Calculated properties

Formula	Space group	System	Functional	Remark	Result	observed
CaAg4P2	P4_2/mnm	-	DFT-PBEsol	-	density of states N(E) averaged over approximately E_F ± 0.4 eV 0.162 states/eV per atom; G_VRH 36.67 GPa; Young's modulus (Voigt–Reuss–Hill average) 97.60 GPa; second-order elastic constant C11 148.5 GPa; second-order elastic constant C12 66.85 GPa; second-order elastic constant C13 73.01 GPa	-
ordered Ge0.125Si0.875	R-3m	N_Ge, +0.8% (0001) biaxial strain ({111} of the parent cubic lattice), 1 out of 4 replaced	DFT-PBEsol	-	unit-cell edge length a 4.953 Å; unit cell dimension c 24.10 Å; mean dopant-site bond length (CN = 6) 2.235 Å; relative change in volume per atom -2.819 %	-
hexagonal La2O3	P-3m1	-	MACE-MPA-0 (machine-learned potential)	-	G_VRH 33.45 GPa; Young's modulus (Voigt–Reuss–Hill average) 90.83 GPa; second-order elastic constant C11 182.7 GPa; second-order elastic constant C12 110.9 GPa; second-order elastic constant C13 71.60 GPa; second-order elastic constant C33 122.9 GPa	-
Ti3TaW4 (100)	Cmm2	7.9 Å slab	DFT-r2SCAN	-	workfunction 3.82 eV	-
ZrTa2Ge6	C222	-	optB86b-vdW	-	calculated electronic band gap 0.00 eV	-
scheelite ScVO4	-	Cr_V, 1 in every 4 substituted	DFT-HSE06	doubtful	calculated largest gap near E_F 2.473 eV	undoped ScVO4 (I41/amd): optical gap 3.49 eV (77 K, lowest band of the luminescence excitation spectrum)
CrGaSe3	Cmc21	-	rVV10	-	E_f -0.51 eV/atom	-
Zr2Rh3Si	R-3m	Sn substituting for Si, 1 in 4	r2SCAN+SOC	-	density of states N(E) averaged over approximately E_F ± 0.4 eV 0.619 states/eV per atom	-
TaPt8 (110)	I4/mmm	17.7 Å slab	WC	-	workfunction 5.23 eV	-
CuAgHgSnS2Se2	P1	-	PET-OMAD-S (machine-learned potential)	-	cell volume per atom 23.8 A^3/atom	-
KGeO6I	P312	-	MACE-MPA-0 (machine-learned potential)	-	E_f -1.27 eV/atom	-
Ba2SO	P-4m2	-	BEEF-vdW	-	bulk modulus B 34 GPa	-
Bi3Se3O	P63/m	(0001) surface, 12.1 Å film	DFT-PBEsol	-	workfunction 3.96 eV	-
InGaO3 II	-	Ru_In, 1 in every 6 substituted	DFT-r2SCAN	doubtful: the cell isn't fully relaxed	ΔE_sub 2.71 eV	-
Mg2Ag3PdAl4	P1	-	DFT-r2SCAN	-	calculated electronic band gap 0.00 eV	-
WCo5Al4 (101)	P4/mmm	10.9 Å slab	DFT-r2SCAN	-	workfunction 3.90 eV	-